Computed values

| Formula | Space group | System | Functional | Remark | Result | measured |
|---|---|---|---|---|---|---|
| rhombohedral Zn₂Hg₂MgS₅ | R3m, rhombohedral | neutral interstitial O atom (Oᵢ), 30-atom supercell | r2SCAN+D3(BJ) | - | theoretical widest gap in the density of states around E_F 1.179 eV; theoretical HOMO-LUMO energy gap ΔE_HL 1.179 eV | - |
| As2Se3 | C2/m | Ta substituting for As (6-fold site), 1 in 12 | rVV10 | - | theoretical widest gap in the density of states around E_F 0.608 eV; theoretical HOMO-LUMO energy gap ΔE_HL 0.000 eV | undoped As2Se3 (phase not stated): optical gap 1.78 eV (single crystal, 298 K, photon energy where absorption coefficient is 100 cm-1) |
| monoclinic Al₂Ga₄N₃P₃ | P2, monoclinic | neutral Al vacancy (V_{Al}) (site 2 of 2), 24-atom supercell | HSE06 | - | theoretical widest gap in the density of states around E_F 0.582 eV; theoretical HOMO-LUMO energy gap ΔE_HL 0.000 eV | - |
| CdHg2STe2 | C2 | - | PBEsol | - | theoretical widest gap in the density of states around E_F 1.007 eV; theoretical HOMO-LUMO energy gap ΔE_HL 1.007 eV | - |
| orthorhombic Zn₃Cd₂S₃Se₂ | Imm2, orthorhombic | - | HSE06 | - | theoretical widest gap in the density of states around E_F 2.241 eV; theoretical HOMO-LUMO energy gap ΔE_HL 2.241 eV | - |
| rhombohedral FeTlF₆ | R3̄, rhombohedral | - | HSE06 | - | theoretical widest gap in the density of states around E_F 4.145 eV; theoretical HOMO-LUMO energy gap ΔE_HL 4.145 eV; largest local magnetic moment (spin contribution) 4.357 Bohr magnetons | - |
| Ga4PAs3 | P3m1 | - | DD-r2SCANH | - | theoretical widest gap in the density of states around E_F 1.474 eV; theoretical HOMO-LUMO energy gap ΔE_HL 1.474 eV | Ga4PAs3 (alloy, F-43m): band gap 1.72 eV (film, photoluminescence) |
| 1T-platinum(IV) sulfide | - | Ni-on-Pt substitution (Ni_{Pt}), substituted fraction x = 1/9 | mBJ | - | theoretical widest gap in the density of states around E_F 0.697 eV; theoretical HOMO-LUMO energy gap ΔE_HL 0.697 eV | undoped PtS2 (P-3m1): band gap 0.7 eV (powder, quoted from Hulliger) |
| orthorhombic HfSe₅ | Cmcm, orthorhombic | neutral Se vacancy (V_{Se}) (6-fold site), 36-atom supercell | r2SCAN+D3(BJ) | - | theoretical widest gap in the density of states around E_F 0.772 eV; theoretical HOMO-LUMO energy gap ΔE_HL 0.772 eV | - |
| HP-clinoenstatite magnesium metasilicate | - | Fe-on-Si substitution (Fe_{Si}), x_Fe = 25% | PBEsol0 | - | theoretical widest gap in the density of states around E_F 2.879 eV; theoretical HOMO-LUMO energy gap ΔE_HL 2.879 eV; total magnetization of the cell 4 Bohr magnetons; largest local magnetic moment (spin contribution) 3.431 Bohr magnetons | undoped MgSiO3 (enstatite, Pbca): band gap 8.8 eV (300 K, normal-incidence specular reflectance) |
| monoclinic lanthanum diselenide | C2/m, monoclinic | neutral interstitial Cu atom (Cuᵢ), 24-atom supercell | EV93 | - | theoretical widest gap in the density of states around E_F 0.798 eV; theoretical HOMO-LUMO energy gap ΔE_HL 0.000 eV | LaSe2 (P21/c): band gap 1.06 eV (film, optical transmission) |
| monoclinic Al₂CaSiO₆ | Cc, monoclinic | Sb-on-Si substitution (Sb_{Si}), substituted fraction x = 1/4 | PBEsol | - | theoretical widest gap in the density of states around E_F 2.365 eV; theoretical HOMO-LUMO energy gap ΔE_HL 0.361 eV | - |
| tetragonal RhK₄O₅ | I4, tetragonal | neutral interstitial Cu atom (Cuᵢ), 30-atom supercell | HSE06 | doubtful | theoretical widest gap in the density of states around E_F 0.809 eV | - |
| triclinic Al₃Ga₂N₂P₃ | P1, triclinic | - | r2SCAN | - | theoretical widest gap in the density of states around E_F 0.405 eV; theoretical HOMO-LUMO energy gap ΔE_HL 0.405 eV | - |
| SrGeN2 | P21/c | neutral Ge vacancy, 32-atom cell | HSE06 | - | theoretical widest gap in the density of states around E_F 1.393 eV; theoretical HOMO-LUMO energy gap ΔE_HL 1.393 eV; total magnetization of the cell 4 Bohr magnetons; largest local magnetic moment (spin contribution) 0.764 Bohr magnetons | - |
| monoclinic ordered In₀.₇₅Ga₀.₂₅Se | Cm, monoclinic | Ge-on-In substitution (Ge_{In}) (site 3 of 3), substituted fraction x = 1/12 | HSE06+D3(BJ) | - | theoretical widest gap in the density of states around E_F 0.248 eV; theoretical HOMO-LUMO energy gap ΔE_HL 0.000 eV | - |
| tetragonal potassium tetrafluoropalladate(II) | P4/mmm, tetragonal | - | DD-r2SCANH | - | theoretical widest gap in the density of states around E_F 7.453 eV; theoretical HOMO-LUMO energy gap ΔE_HL 7.453 eV | - |
| cubic magnesium germanide | - | Ni-on-Mg substitution (Ni_{Mg}), substituted fraction x = 1/32 | BLYP | doubtful: the moment doesn't fit the electron count, so bands are partly filled on this k-mesh | theoretical widest gap in the density of states around E_F 0.360 eV; theoretical HOMO-LUMO energy gap ΔE_HL 0.000 eV | undoped Mg2Ge (Fm-3m): band gap 0.54 eV (polycrystal) |
| rhombohedral lanthanum sesquiselenide | R3̄c, rhombohedral | P-on-Se substitution (P_{Se}), x_P = 8.33% | PBEsol | doubtful | theoretical widest gap in the density of states around E_F 1.556 eV | undoped La2Se3 (I-43d): band gap 2.3 eV |
| triclinic ordered GaTe₀.₃₇₅S₀.₆₂₅ | P1, triclinic | - | CAM-B3LYP | - | theoretical widest gap in the density of states around E_F 3.603 eV; theoretical HOMO-LUMO energy gap ΔE_HL 3.603 eV | - |
| monoclinic PtSnS₃Se | Cm, monoclinic | - | BEEF-vdW | - | theoretical widest gap in the density of states around E_F 0.561 eV; theoretical HOMO-LUMO energy gap ΔE_HL 0.561 eV | - |
| tetragonal BiSeO | I4/mmm, tetragonal | N-on-O substitution (N_{O}), substituted fraction x = 1/10 | BLYP | doubtful: the moment doesn't fit the electron count, so bands are partly filled on this k-mesh | theoretical widest gap in the density of states around E_F 0.497 eV; theoretical HOMO-LUMO energy gap ΔE_HL 0.000 eV | - |
| Cd4Zn4S7Se | P3m1 | Ga substituting for Zn (site 3 of 4), 1 in 12 | r2SCAN+rVV10 | - | theoretical widest gap in the density of states around E_F 1.335 eV; theoretical HOMO-LUMO energy gap ΔE_HL 0.000 eV | - |
| rhombohedral ordered Cs₂S₀.₅Se₀.₅ | R3̄m, rhombohedral | Cl-on-S substitution (Cl_{S}), substituted fraction x = 1/4 | LDA | - | theoretical widest gap in the density of states around E_F 1.387 eV; theoretical HOMO-LUMO energy gap ΔE_HL 0.000 eV | - |
| LT-PtTiGe | - | Lu-on-Ti substitution (Lu_{Ti}), substituted fraction x = 1/8 | LDA | - | theoretical widest gap in the density of states around E_F 0.749 eV; theoretical HOMO-LUMO energy gap ΔE_HL 0.000 eV | - |
| monoclinic SrClBr | Pm, monoclinic | neutral Cl vacancy (V_{Cl}) (4-fold site), 24-atom supercell | RS-DDH | - | theoretical widest gap in the density of states around E_F 4.225 eV; theoretical HOMO-LUMO energy gap ΔE_HL 2.096 eV; total magnetization of the cell 1 Bohr magnetons; largest local magnetic moment (spin contribution) 0.026 Bohr magnetons | - |
| orthorhombic SnSi₁₁ | C222, orthorhombic | neutral interstitial Li atom (Liᵢ), 48-atom supercell | TASK | - | theoretical widest gap in the density of states around E_F 0.819 eV; theoretical HOMO-LUMO energy gap ΔE_HL 0.000 eV | - |
| triclinic Cr₃Ag₃Rb₆Se₂Cl₁₆ | P1, triclinic | middle dopant pair | HSE06 | doubtful: the run may have ended in a false, metastable or unconverged electronic or spin state | theoretical widest gap in the density of states around E_F 0.976 eV; theoretical HOMO-LUMO energy gap ΔE_HL 0.976 eV; total magnetization of the cell 9 Bohr magnetons | - |
| monoclinic Ta₂ZrMgO₈ | P2, monoclinic | P-on-O substitution (P_{O}) (site 2 of 4), substituted fraction x = 1/16 | LDA | doubtful | theoretical widest gap in the density of states around E_F 1.093 eV | - |
| hexagonal MnK₆Te₄ | P6₃mc, hexagonal | - | r2SCAN | - | theoretical widest gap in the density of states around E_F 1.898 eV; theoretical HOMO-LUMO energy gap ΔE_HL 1.898 eV | - |
| ZrSiO4 | I41/amd | Mg substituting for Si, 1 in 6 | HSE06 | - | theoretical widest gap in the density of states around E_F 5.074 eV; theoretical HOMO-LUMO energy gap ΔE_HL 0.376 eV; total magnetization of the cell 2 Bohr magnetons; largest local magnetic moment (spin contribution) 0.359 Bohr magnetons | undoped ZrSiO4 (body-centred tetragonal, I41/amd): band gap 6.5 eV (approximate) |
| Mg2Zn3Se4Te | R3m | - | BEEF-vdW | - | theoretical widest gap in the density of states around E_F 0.567 eV; theoretical HOMO-LUMO energy gap ΔE_HL 0.567 eV | - |